First-principles data

1. tetragonal CaMnSn in P4/nmm, No. 129: GGA-PBEsol (remark: not the ground state) net magnetization 1.22 μB per atom
2. BN in P-6m2, +0.5% uniaxial strain along [0001]: SCAN+rVV10 volume per atom 8.8 Å^3/atom [measured: unstrained BN (F-43m): volume = 5.91 Å³/atom (diffraction)]
3. orthorhombic magnesium germanium arsenide in Pna21, No. 33: HISS theoretical E_gap 1.92 eV
4. hexagonal Cu2Sc in P6/mmm, No. 191: r²SCAN product of resistivity and electron mean free path in the ab plane 7.519 10⁻¹⁶ Ω m², ρ × λ parallel to the c axis 15.05 10⁻¹⁶ Ω m²
5. tetragonal AsAu4BiIn2 in I4/mmm, No. 139: r²SCAN heat of formation -0.04 eV/atom
6. rhombohedral AlAuS2 in R-3m, No. 166, +2% biaxial strain in the (0001) plane: mBJ theoretical E_gap 2.56 eV
7. CsRbAgSb in Ama2, +3% biaxial strain in the (001) plane: MN12-SX theoretical E_gap 1.15 eV
8. tetragonal AlBP2 in P-4m2, No. 115, -0.5% biaxial strain in the (001) plane: PET-OMAD-S (machine-learned potential) volume per atom 15.6 Å^3/atom
9. monoclinic InK5O4 in P2/m, No. 10: GGA-PBEsol lowest optical phonon frequency at Γ (imaginary shown as negative) -79.57 1/cm
10. Lu2FeZnO6 in R-3: r²SCAN net magnetization 0.40 μB per atom
11. Ti2Pd2GeSi in R3m: GGA-PBEsol volume per atom 16.7 Å^3/atom
12. Sc3MoRu4 in P4/mmm: GGA-PBEsol (remark: without LO-TO splitting) highest Γ-point phonon frequency 320 1/cm
13. tetragonal AlC4Ca2 in I4/mmm, No. 139: r²SCAN volume per atom 14.2 Å^3/atom
14. trigonal HfMoS3Te in P3m1, No. 156, +0.8% biaxial strain in the (0001) plane: HSEsol N(E) within ~0.2 eV of EF 0.234 states/eV per atom
15. trigonal HgMg2S4Zn in P3m1, No. 156, at 1 GPa: r²SCAN lowest optical phonon frequency at Γ (imaginary shown as negative) 27.06 1/cm, ⟨ε∞⟩ 5.047, static refractive index n(0) averaged over directions 2.247
16. tetragonal Cd4MgS5 in I-4m2, No. 119: SevenNet-l3i5 (machine-learned potential) stiffness matrix element C44 22.26 GPa, ν_VRH 0.365, polycrystalline P-wave velocity 4.202 km s⁻¹, vt (polycrystal) 1.939 km s⁻¹, Debye temperature (elastic) 220.8 K